HSE06 hybrid DFT run on La4Ti3O12 (R-3), Ba substitutional on La (6-fold site), 1 out of 12 (remark: doubtful: the k-mesh, or the interpolation on it, may be too coarse) finished: calculated widest gap near the Fermi level = 4.639 eV [lab value: undoped La4Ti3O12 (R-3): band gap = 3.95 eV (powder, diffuse reflectance onset)]
HSE06 hybrid DFT run on cotunnite hafnium oxide (Pnma), Fe substitutional on Hf, 1 out of 8 (remark: doubtful) finished: calculated widest gap near the Fermi level = 2.659 eV [lab value: HfO2 (phase not stated): band gap = 6.0 eV (gate dielectric)]
HSE06 hybrid DFT run on delafossite silver aluminate (R-3m) finished: calculated widest gap near the Fermi level = 2.842 eV, calculated gap between filled and empty levels = 2.842 eV [lab value: band gap = 3.2 eV (3-layer polytype, powder, diffuse reflectance)]
HSE06 hybrid DFT run on GeS2 (germanium disulfide) (I-42d), Ir substitutional on Ge, 10% Ir substitution (remark: doubtful) finished: calculated widest gap near the Fermi level = 0.672 eV [lab value: undoped GeS2 (phase not stated): band gap = 3.4 eV]
HSE12 run on Rb9BaCu2Sb4 (Cm), dopants on nearby sites (remark: doubtful: the moment doesn't fit the electron count, so bands are partly filled on this k-mesh) finished: calculated widest gap near the Fermi level = 1.452 eV, calculated gap between filled and empty levels = 0.000 eV, net spin moment of the cell = 1.5 μB, largest spin moment on one atom = 0.280 μB
AM05 run on stannite copper cadmium tin sulfide finished: calculated widest gap near the Fermi level = 0.455 eV, calculated gap between filled and empty levels = 0.036 eV [lab value: band gap = 1.24 eV (stannite, 300 K, direct, average or recommended value)]
r2SCAN meta-GGA run on BaCdOSe (P63mc) finished: calculated widest gap near the Fermi level = 2.114 eV, calculated gap between filled and empty levels = 2.114 eV
HSE06 hybrid DFT run on Cu2ZnSiSe2Te2 (Fmm2) finished: calculated widest gap near the Fermi level = 0.897 eV, calculated gap between filled and empty levels = 0.897 eV
TASK run on InAl3P2As2 (R3m), Si substituting for P (next to 1 Al and 3 In), 1 in 8 (remark: doubtful: the moment doesn't fit the electron count, so bands are partly filled on this k-mesh) finished: calculated widest gap near the Fermi level = 1.460 eV, calculated gap between filled and empty levels = 0.000 eV
HSE06 hybrid DFT run on Ca2VO3 (Immm), Cl substitutional on O (site 1 of 2), 1 out of 24 finished: calculated widest gap near the Fermi level = 1.813 eV, calculated gap between filled and empty levels = 1.813 eV, net spin moment of the cell = 1 μB, largest spin moment on one atom = 2.837 μB
r2SCANh run on Cr3AgO8 (P-1), vanadium substitutional on Cr (6-fold site), 1 out of 9 finished: calculated widest gap near the Fermi level = 1.522 eV, calculated gap between filled and empty levels = 1.522 eV, net spin moment of the cell = 8 μB, largest spin moment on one atom = 2.501 μB
GW (G₀W₀@r2SCAN) run on KTaO3 (Pm-3m) finished: calculated widest gap near the Fermi level = 2.889 eV, calculated gap between filled and empty levels = 2.889 eV [lab value: band gap = 3.4 eV]
HSE06 hybrid DFT run on InAl3BAs5 (R3m), Pb substituting for In, 1 in 4 finished: calculated widest gap near the Fermi level = 0.479 eV
mTASK run on ordered CdS0.25Te0.75 (Pmn21) finished: calculated widest gap near the Fermi level = 2.187 eV, calculated gap between filled and empty levels = 2.187 eV
HISS run on CaMoO4 (calcium molybdate) (C2/c), Re substitutional on Mo, 1 out of 4 finished: calculated widest gap near the Fermi level = 2.957 eV, calculated gap between filled and empty levels = 2.846 eV, net spin moment of the cell = 1 μB, largest spin moment on one atom = 0.448 μB [lab value: undoped CaMoO4 (I41/a): band gap = 4.76 eV (single crystal, optical absorption edge)]
HSE06 hybrid DFT run on Ca2AgO6I (R3), Pd substituting for Ag, 1 in 4 (remark: doubtful) finished: calculated widest gap near the Fermi level = 1.718 eV